Simulation summary

[r2SCAN] Bi2Sb2Te3 in R-3m, (11-20) surface, 8.7 Å film: electron affinity χ = 4.16 eV
[PBEsol] Li4OBr2 in Fmmm: mean atomic volume = 14.6 Å³/atom
[r2SCAN+rVV10] TaV2WTe8 in Imm2: mean atomic volume = 26.3 Å³/atom
[HSEsol] CsVSe2 in C2/c: calculated bandgap = 0.98 eV
[HISS] (001)-oriented Mn6FeCo5 surface in Immm, 11.9 Å film: calculated bandgap = 0.00 eV
[mBJ] Pb3HfZr2O9 in P3m1, Bi incorporated on the Pb sublattice (Bi_{Pb}) (site 3 of 3), 1 in 9: calculated widest DOS gap near the Fermi level E_F = 3.974 eV, calculated electronic gap between occupied and empty levels = 0.000 eV
[HSE06] (110)-oriented YRhPdZn surface in F-43m, 11.4 Å film (remark: doubtful: it includes the strain energy of another functional's geometry): specific surface energy = 1.14 J/m²
[PET-OMAD-S (machine-learned potential)] SrAgAl3Ga3 in P4mm: K_0 = 61 GPa
[PET-OMat-S (machine-learned potential)] Ta4V4Ga3Ge in P2/m: formation energy per atom = -0.22 eV/atom
[GAM] IrSn in P-3m1, Co incorporated on the Ir sublattice (Co_{Ir}), 1 in 18 (remark: doubtful: it includes the strain energy of another functional's geometry): substitution energy = 0.81 eV
[r2SCAN] (11-20)-oriented Nb4InC2Se surface in P-6m2, 4.8 Å film: specific surface energy = 1.95 J/m²
[HSEsol] Gd2O3, (0001) surface slab, about 12 Å thick, with Se for the outermost O: calculated bandgap = 1.70 eV
[HSE06] Mg2AgGeTe4 in I-42m, neutral Ag vacancy (V_{Ag}), 32-atom cell: near-Fermi-level density of states (DOS, window half-width ≈ 0.4 eV) = 0.209 states/eV per atom
[r2SCAN+SOC] Ti5TaN6 in C2/m, neutral He in an interstitial position (He_{i}), 36-atom cell, from the pure elements (remark: doubtful: it includes the strain energy of another functional's geometry): defect formation enthalpy ΔH_f = 4.98 eV
[HSE03] (10-10)-oriented GdCuCd surface in P-62m, 6.4 Å film: electron work function = 3.16 eV
[r2SCAN-L] Hf2NiSi3 in Fmmm, neutral antisite Si on the Ni sublattice (Si_{Ni}), 36-atom cell, from the pure elements (remark: doubtful: it includes the strain energy of another functional's geometry): defect formation enthalpy ΔH_f = 3.40 eV
[r2SCAN] In2PSb in P3m1, Sn substituting for P, 1 in 9: unit-cell edge length a = 4.399 Å, c = 7.339 Å, average distance from the impurity site to the 4 nearest atoms = 2.764 Å, lattice volume change on a per-atom basis = 1.480 %
[r2SCAN] CuSe2, (10-10) surface slab, about 10 Å thick, with S for the outermost Se: electron work function = 5.34 eV
[MACE-MPA-0 (machine-learned potential)] Cu3Sb in Pm-3m: mean atomic volume = 14.9 Å³/atom
[HSE06] chalcopyrite-type AgFeS2: calculated widest DOS gap near the Fermi level E_F = 1.869 eV, calculated electronic gap between occupied and empty levels = 1.869 eV, largest on-site spin moment = 3.761 Bohr magnetons [lab value: AgFeS2 (I-42d): band gap 0.88 eV (nanostructure, optical measurements on nanowire ensembles)]
[DD-r2SCANH] Ga3NP2 in Imm2, neutral Ga vacancy (V_{Ga}) (next to 1 N), 30-atom cell: net magnetic moment of the simulation cell (spin only) = 1 Bohr magnetons, largest on-site spin moment = 0.276 Bohr magnetons
[r2SCAN] (100)-oriented Sr2TiO3F2 surface in P4/nmm, 3.8 Å film: specific surface energy = 0.62 J/m²
[r2SCAN] (010)-oriented Pd3CuGa2 surface in Ibam, 13.1 Å film: electron work function = 4.73 eV
[mBEEF] (110)-oriented HfIrSn surface in F-43m, 8.9 Å film: electron work function = 4.20 eV